Simulation summary

compound & symmetry & functional & calculated band gap [eV] & measured \\
\hline
tetragonal Rb2OsO2Cl4 & I4/mmm, tetragonal & r2SCAN+rVV10 & 1.93 & - \\
Cu2ZnSiSe4 & Pmn21 & HSEsol & 1.71 & band gap 2.35 eV (roughly, a direct gap, at room temperature, by electrolyte electroreflectance, on a single crystal) \\